DFT results

Crystal & Symmetry & Case & Method & Mean atomic volume [Å3/atom] & measured \\
\hline
magnesium tin oxide (MgSn$_{2}$O$_{4}$) & C2/m, monoclinic & - & SevenNet-0 (machine-learned potential) & 14.2 & - \\
tantalum titanium tungsten nitride (Ta$_{3}$Ti$_{2}$WN$_{6}$) & P3, trigonal & ε$_{biax}$ = +1.2% in the (0001) plane & LDA & 10.8 & - \\
Co-Cu compound CoCu & Pm$\bar{3}$m, cubic & - & EAM (force field) & 11.7 & - \\
ordered Sc$_{0.5}$In$_{0.5}$N & P2/m, monoclinic & - & PBEsol & 11.8 & - \\
InH$_{2}$F & P4/mmm, tetragonal & - & PBEsol & 15.2 & - \\
BiBPAs & R3m, rhombohedral & - & PET-OMAD-S (machine-learned potential) & 21.3 & - \\
InNaO & P4/mmm & - & PBEsol & 16.6 & - \\
cadmium indium gallium oxide (CdInGaO$_{4}$) & R3m, rhombohedral & - & PBEsol & 12.8 & - \\
Ag-Cu-Sn compound Ag$_{3}$Cu$_{3}$Sn$_{2}$ & Pm, monoclinic & [001] axis strained uniaxially by +0.8% & PET-OMat-S (machine-learned potential) & 17.1 & - \\
barium copper iridium arsenide (BaCuIrAs$_{2}$) & I$\bar{4}$m2, tetragonal & - & LDA & 20.3 & - \\
MnB4 & Immm & spins ferromagnetic & PBEsol & 7.2 & MnB4 (C2/m): volume 7.33 Å³/atom (diffraction) \\
Se & P3$_{1}$21, trigonal & ε$_{biax}$ = +4.5% in the (0001) plane & PBE+D3(BJ) & 26.1 & unstrained Se (P3121): volume 27.26 Å³/atom (diffraction) \\